According to HSE06@PBE, ordered NaTa0.5Nb0.5O3 [R3] has a computed VBM–CBM gap of 4.51 eV.
According to revPBE, AgTiS2 [R3m] has a computed VBM–CBM gap of 0.00 eV.
At the GGA-PBEsol level, Mg3B2O6 [Pnnm] (under biaxial strain of +1.5% in the (010) plane) shows a computed VBM–CBM gap of 5.18 eV.
At the PBE+D3(BJ) level, SnSSe [P-6m2] (on the lattice of WSSe) shows a computed VBM–CBM gap of 0.00 eV. Experimentally, SnSSe (alloy, P-3m1) has a band gap of 1.59 eV (nanostructure, diffuse reflectance).